Simulation summary

Pt7Cu (space group #225), -1% uniaxial strain along [111] by MEAM (force field) -> volume 15 Å³/atom; vs expt.: unstrained Pt7Cu (Fm-3m): volume = 14.77 Å³/atom (diffraction)
TcCuF6 (space group #148) by PET-MAD-S 1.6 (machine-learned potential) -> volume 12 Å³/atom
TePCl (space group #156) by PBEsol+D3 -> shear modulus (Hill average) 26.37 GPa, Young's modulus (Hill average) 65.86 GPa, elastic constant C11 107.9 GPa, elastic constant C12 26.96 GPa, elastic constant C13 24.86 GPa
ZnTiF6 (space group #225) by DFT-PBEsol -> volume 15 Å³/atom